Computed values

orthorhombic La2TiN3H (Immm) by r2SCAN -> cell volume per atom 13.7 Å³/atom
monoclinic Be4ZrN4 (P2/m) by r2SCAN -> cell volume per atom 8.8 Å³/atom
rhombohedral Tc3Ge3As4 (R-3m) by r²SCAN+rVV10 -> cell volume per atom 16.7 Å³/atom
orthorhombic barium magnesium fluoride (BaMgF4) (Cmc21) by r²SCAN+rVV10 -> cell volume per atom 14.2 Å³/atom [observed: volume = 14.43 Å³/atom (10 K, diffraction)]
cubic Hf2MnCo4Sn (Fd-3m) by r2SCAN -> cell volume per atom 14.4 Å³/atom
Zr2OSe3 (R-3m) by r²SCAN+rVV10 -> cell volume per atom 21.7 Å³/atom
triclinic Cr7V3O16 (P1) by r²SCAN+U -> cell volume per atom 9.9 Å³/atom
tetragonal cobalt chloride (CoCl2) (P42/nmc) by r2SCAN -> cell volume per atom 24.5 Å³/atom [observed: CoCl2 (R-3m): volume = 21.09 Å³/atom (diffraction)]
cubic La2IrIn (Fm-3m) by PBE -> cell volume per atom 26.9 Å³/atom
cubic K3Pt4Sn4 (I-43m) by PBE -> cell volume per atom 26.4 Å³/atom
tetragonal Li3SmMg4 (I-42d) by r2SCAN -> cell volume per atom 23.2 Å³/atom
monoclinic CaFeO(AsO4) (C2/c) by HSE06 -> cell volume per atom 12.2 Å³/atom
rhombohedral Ba2SrSnN (R-3m) by LDA -> cell volume per atom 29.5 Å³/atom
rhombohedral ScCrN2 (R-3m) by r²SCAN+rVV10 -> cell volume per atom 9.9 Å³/atom
orthorhombic CoUO3 (Pnma) by r²SCAN+U -> cell volume per atom 11.9 Å³/atom
orthorhombic CaNb2O4 (Pnnm) by PBE -> cell volume per atom 12.8 Å³/atom [observed: CaNb2O4 (Pbcm): volume = 12.55 Å³/atom (diffraction)]
cubic Mn3Te4 (Fd-3m) by r2SCAN -> cell volume per atom 28.4 Å³/atom
AgRuF4 (P21/c) by r²SCAN+rVV10 -> cell volume per atom 13.0 Å³/atom
NaMnCrO4 (Imma) by PBE -> cell volume per atom 11.1 Å³/atom
monoclinic BaCu2ThTe4 (C2/m) by HSEsol -> cell volume per atom 33.0 Å³/atom
orthorhombic BaSrZr2O6 (Cmmm) by r2SCAN -> cell volume per atom 14.5 Å³/atom
trigonal tin dioxide (SnO2) (P-31m) by r²SCANh -> cell volume per atom 11.7 Å³/atom [observed: SnO2 (P42/mnm): volume = 11.91 Å³/atom (diffraction)]
rhombohedral Sb2Te2Se (R-3m) by r²SCAN+rVV10 -> cell volume per atom 30.8 Å³/atom
tetragonal NiUO4 (I-4m2) by r²SCAN+U -> cell volume per atom 13.9 Å³/atom
tetragonal KPt2Zn2B (P4/mmm), treated as non-magnetic by r2SCAN -> cell volume per atom 17.6 Å³/atom
triclinic AgAuBr4 (P-1) by HSEsol -> cell volume per atom 30.6 Å³/atom
trigonal Li2TaN2 (P-3m1) by r2SCAN -> cell volume per atom 9.2 Å³/atom
PbCu5O6 (Imma) by r2SCAN -> cell volume per atom 11.6 Å³/atom
CuPd2F6 (P21/c) by r2SCAN -> cell volume per atom 13.1 Å³/atom
cubic Ba2LuOsO6 (Fm-3m) by PBE -> cell volume per atom 14.6 Å³/atom
triclinic LiOsO4 (P-1) by r2SCAN -> cell volume per atom 10.8 Å³/atom
ZnWTeO6 (I222) by r2SCAN -> cell volume per atom 14.8 Å³/atom